Calculated properties

Q: What does PET-MAD-S 1.6 (machine-learned potential) give for MoAs₂ (C2/m, #12)?
A: The volume per atom is 17.2 Å3/atom.
In experiments on MoAs2 (C2), the volume is 16.77 Å³/atom (diffraction).

Q: What does PET-MAD-S 1.6+D3(BJ) (machine-learned potential) give for ordered BeHg₀.₅Zn₀.₅S₂ (R3m, #160)?
A: The volume per atom is 18.0 Å3/atom.

Task: estimate the HSE06 result for AgLiCdSiS₄ (I4̄, #82).
Answer: volume per atom 21.5 Å3/atom

Q: What does PET-MAD-S 1.6+D3(BJ) (machine-learned potential) give for CdGaAlSTe₃ (P1, #1)?
A: The volume per atom is 29.6 Å3/atom.

Q: What does r2SCAN+rVV10 give for SnZnS₂ (R3m, #160)?
A: The volume per atom is 24.3 Å3/atom.

Q: What does LDA+U give for ordered Zn₀.₅Cd₀.₅Se (Cm, #8) (pressure: 1 GPa)?
A: The volume per atom is 23.7 Å3/atom.

Task: estimate the PET-OMAD-S (machine-learned potential) result for AgTlSe (Pnma, #62) ((010) in-plane biaxial strain of -2.4%).
Answer: volume per atom 23.0 Å3/atom
When unstrained AgTlSe (Pnma) is measured, the volume is 25.11 Å³/atom (diffraction).

Q: What does LDA give for V₂In (I4/mmm, #139) ((001) in-plane biaxial strain of -2%)?
A: The volume per atom is 14.7 Å3/atom.

Task: estimate the PET-MAD-S 1.6+D3(BJ) (machine-learned potential) result for ZrSnSSe₃ (P3m1, #156).
Answer: volume per atom 25.2 Å3/atom

Q: What does PBEsol give for ordered Mg₀.₅Cd₀.₅Se (I4̄2d, #122)?
A: The volume per atom is 27.2 Å3/atom.

Q: What does HSE06 give for ordered Pt₅Si₀.₅Ge₀.₅ (P1̄, #2)?
A: The volume per atom is 15.1 Å3/atom.

Q: What does AM05 give for AlPt (P4/mmm, #123)?
A: The volume per atom is 14.3 Å3/atom.

Q: What does WC give for D022 NbPd3 (I4/mmm)?
A: The volume per atom is 15.1 Å3/atom.
In experiments on NbPd3 (I4/mmm), the volume is 15.01 Å³/atom (diffraction).

Q: What does PET-OMat-S (machine-learned potential) give for ordered Cd₀.₂Mg₀.₈S₀.₈Se₀.₂ (I4̄m2, #119)?
A: The volume per atom is 24.4 Å3/atom.

Task: estimate the PBEsol result for Fe3CoMn2 (P4/mmm) (at 10 GPa) (remark: doubtful).
Answer: volume per atom 9.9 Å3/atom

Task: estimate the vdW-DF-cx result for LiAlSiO₄ (I4̄, #82).
Answer: volume per atom 11.7 Å3/atom
Measurements on LiAlSiO4 (Pna21) find a volume of 11.54 Å³/atom (diffraction).

Q: What does r2SCAN give for L21 YPd₂In?
A: The volume per atom is 19.2 Å3/atom.

Task: estimate the r2SCAN result for Na2MnSnSe4 (I-4).
Answer: volume per atom 29.2 Å3/atom

Q: What does PET-OMAD-S (machine-learned potential) give for Na₂PbSe₂ (P3̄m1, #164)?
A: The volume per atom is 26.9 Å3/atom.

Q: What does HSE06 give for Zn₃S₂Te (I4̄m2, #119) ((001) in-plane biaxial strain of +3.6%)?
A: The volume per atom is 23.3 Å3/atom.

Q: What does HSE06 give for Li₂AlBSe₄ (I4̄, #82)?
A: The volume per atom is 20.5 Å3/atom.

Task: estimate the r2SCAN result for BaAg₂HfS₄ (I222, #23).
Answer: volume per atom 25.3 Å3/atom

Task: estimate the PBEsol result for Li₆TePo₂ (Immm, #71).
Answer: volume per atom 23.7 Å3/atom

Task: estimate the PET-MAD-S 1.6 (machine-learned potential) result for LiScPt (P21/m).
Answer: volume per atom 17.0 Å3/atom

Task: estimate the PBEsol result for Cs₂MoOF₅ (I4mm, #107).
Answer: volume per atom 20.8 Å3/atom

Task: estimate the LDA result for TeICl (P1, #1).
Answer: volume per atom 32.6 Å3/atom

Task: estimate the CHGNet 0.3.0 (machine-learned potential) result for CdZn4Se4Te (R3m) (at 1.5 GPa).
Answer: volume per atom 25.0 Å3/atom

Task: estimate the HSE06 result for Co₂NbSi₃ (P4̄m2, #115).
Answer: volume per atom 13.7 Å3/atom

Task: estimate the PBEsol result for LaTaN₂O (Ima2, #46).
Answer: volume per atom 13.0 Å3/atom

Task: estimate the WC result for SrYSi₄ (I4̄m2, #119).
Answer: volume per atom 20.6 Å3/atom

Task: estimate the r2SCAN result for Zn₃Se₂Te (P3m1, #156).
Answer: volume per atom 24.6 Å3/atom

Task: estimate the HSEsol+SOC result for CoSn₂ (I4/mcm, #140).
Answer: volume per atom 17.2 Å3/atom
As measured, it has a volume of 18.42 Å³/atom (diffraction).